Computed values

- TaNbAsP (Cm, no. 8): r2SCAN meta-GGA lattice parameter a 12.05 Å, b 3.391 Å, c lattice constant 6.788 Å, crystal density 9.469 g/cm³, ⟨d_NN⟩ 2.552 Å, angle β between the conventional lattice vectors a and c 106.2 degrees
- 1T-PtSe2 (P-3m1), +5.4% shear strain between [1-100] and [11-20]: r2SCAN+rVV10 density of states within about 0.2 eV of the Fermi energy 0.146 states/eV per atom, strain energy 11.74 meV atom⁻¹, shear stress 3.249 GPa
- Ca2V2N3 (C2/m, no. 12): DFT (PBEsol) formation energy -1.18 eV per atom
- CSe2 (P42/mnm, no. 136), input structure in space group P42/mnm: HSE06+D3 lattice parameter a 5.796 Å, c lattice constant 6.365 Å, crystal density 2.639 g/cm³, ⟨d_NN⟩ 1.686 Å, minimum nearest-neighbour distance for C 1.686 Å
- Cu6Pb (R-3m, no. 166): r2SCAN meta-GGA bulk elastic modulus 101 GPa
- Fe4IrCoGe2 (P-4m2): rVV10 net magnetization 1.23 μB per atom
- MgSn2I6 (C2/m, no. 12): HLE17 m_h* (harmonic average over directions) 1.403 m₀
- AgInP2SeS5 (P1, no. 1): rev-vdW-DF2 theoretical direct gap E_g,dir 1.282 eV
- AgCu3Zn4 (P4/mmm, no. 123): r2SCAN meta-GGA formation energy -0.06 eV per atom
- Ti2I5Br (Amm2, no. 38), +3% (001) biaxial strain: DFT-LDA volume per atom 31.3 Å³ per atom
- Pb3Mn5S8 (P3m1, no. 156): DFT (PBEsol) (remark: not the ground state) volume per atom 24.8 Å³ per atom
- HfZrB2 (P4/mmm, no. 123), at the lattice parameters of HfZrC2: r2SCAN meta-GGA ⟨d_NN⟩ 2.337 Å, average distance from the B site to its 6 nearest neighbors 2.337 Å
- FeCo4Pt6Cu (Pmm2, no. 25): HSE06 hybrid DFT (remark: doubtful: the cell isn't fully relaxed) density of states within about 0.4 eV of the Fermi energy 0.277 states/eV per atom, spin polarisation near the Fermi level -24.00 %, highest spin moment of any atom 3.608 μ_B
- Y2NbCu6 (P6/mmm): DFT (PBEsol) lowest zone-centre optic mode frequency (negative when imaginary) 96.47 cm-1
- Rb2CuAgHfTe4 (C222, no. 21), under an applied pressure of 3 GPa: SCAN0 theoretical direct gap E_g,dir 3.081 eV
- ScInPbI6 (P312, no. 149): DFT (PBEsol) (remark: without LO-TO splitting) top zone-centre optical mode 195 cm-1
- Ba4SrCaN2Bi2 (Cmmm, no. 65): HSE12 theoretical bandgap 0.46 eV
- BaAg2Ge2 (I4/mmm, no. 139), uniaxially strained by +1.6% along [100]: SevenNet-l3i5 (machine-learned potential) volume per atom 23.9 Å³ per atom [experiment: unstrained BaAg2Ge2 (I4/mmm): volume = 22.42 Å³/atom (diffraction)]
- Ge3Si3N8 (R3), +3% uniaxial strain along [0001]: HSE06 hybrid DFT theoretical direct gap E_g,dir 4.580 eV, strain energy 12.57 meV atom⁻¹, uniaxial stress (+ tensile, − compressive) 13.15 GPa
- CaEuFe4Si4 (Cmmm, no. 65), -1% (010) biaxial strain: SCAN+rVV10 spin polarisation near the Fermi level -6.63 %, highest spin moment of any atom 6.458 μ_B
- As2SeO6 (Ccce, no. 68): HSE12s onset of the high-absorption region (α ≥ 10/μm) 3.638 eV, R at 589 nm 21.35 %, index of refraction n for 589 nm light 2.718, imaginary part of the refractive index at 589 nm 0.000, index of refraction n for 193 nm light 2.556, imaginary part of the refractive index at 193 nm 1.759
- Zr4N4BrClI2 (Aem2): rev-vdW-DF2 formation energy -1.80 eV per atom
- W3Pd2 (I4/mmm, no. 139): r2SCAN meta-GGA volume per atom 15.3 Å³ per atom
- Cr2B3 (Cmcm, no. 63), shear strain of +2.4% between the [100] and [001] directions: OFR2 density of states within about 0.2 eV of the Fermi energy 0.624 states/eV per atom